DFT (LDA) predicts that a neutral vacancy on the Sc sublattice (site 1 of 2) in Sc2TaNbO8 (C2, #5) (cell size N_atoms = 24) (remark: doubtful: the moment doesn't fit the electron count, so bands are partly filled on this k-mesh) has a net spin magnetic moment per cell of 1.545 μB and a highest spin moment of any atom of 0.423 μB. DFT-HSE06 predicts that the (11-20) surface of α-Fe2O3 (R-3c) (9.4 Å film) has an ionization potential (IP) of 6.04 eV. Measurements on Fe2O3 (hematite (alpha, corundum type), R-3c) find an ionisation energy of 6.6 eV (film, photoelectron spectroscopy). DFT-HSE06 predicts that the (100) surface plane of Pd6CuZn2 (Fmmm, #69) (8.0 Å slab) (remark: doubtful) has a DOS near EF (about ±0.2 eV) of 0.292 states/eV per atom. PET-OMat-S (machine-learned potential) gives Ti4Ta3CrN6 (C2/m, #12) a Voigt–Reuss–Hill shear modulus of 144.7 GPa, a Young's modulus (Voigt–Reuss–Hill average) of 360.3 GPa, a maximum zone-centre phonon frequency ω_max of the modelled cell of 687.3 cm-1, an E_mix (ref. Ti2Cr2N3 and Ti2Ta2N3, both I4/mmm) of 10.18 meV per atom, an isotropic Poisson ratio (VRH) of 0.245 and a longitudinal sound speed in the polycrystalline material of 6.769 km/s. SevenNet-0+D3(BJ) (machine-learned potential) predicts that TeSeF (P-1, #2) (remark: doubtful: it relaxed to a cell whose proportions differ from the given one's by over 8%) has a ΔHf of -0.78 eV per atom. MACE-MPA-0 (machine-learned potential) predicts that the (100) surface plane of LaCoO3 (Pnma, #62) (5.3 Å slab) has a surface energy γ of 0.80 J m-2. optB88-vdW gives the (001) surface plane of Nb2VC2 (C2/m, #12) (5.5 Å slab) a DOS near EF (about ±0.2 eV) of 0.749 states/eV per atom. HSE12s gives the (010) surface plane of Y6GeTe3Se2 (C2/m, #12) (12.4 Å slab) (remark: doubtful: it includes the strain energy of another functional's geometry) a surface energy γ of 0.81 J m-2. optB88-vdW gives Ba2Au3Sn4Bi (P-4m2, #115) a DOS near EF (about ±0.4 eV) of 0.389 states/eV per atom. DFT-r2SCAN gives Pd-site Ni (next to 12 Cu) in Pd3Cu7 (P-1, #2) (1 out of 9) a lattice parameter a of 3.715 angstrom, a lattice parameter b of 5.172 angstrom, a unit-cell parameter c of 6.887 angstrom, a doped-site bond distance d_avg, averaged over the 12 nearest neighbours of 2.542 angstrom and a per-atom volume change ΔV/V0 of -1.233 %. HSE12 gives a neutral Cu interstitial in Cr3AgO8 (P-1) (36-atom cell) (remark: doubtful) a calculated largest energy gap near the Fermi level of 1.858 eV. DFT-r2SCAN predicts that N-site H in V3PtN (Pm-3m, #221) (1 out of 7) has a lattice parameter a of 3.898 angstrom, a doped-site bond distance d_avg, averaged over the 6 nearest neighbours of 1.895 angstrom and a per-atom volume change ΔV/V0 of -0.904 %.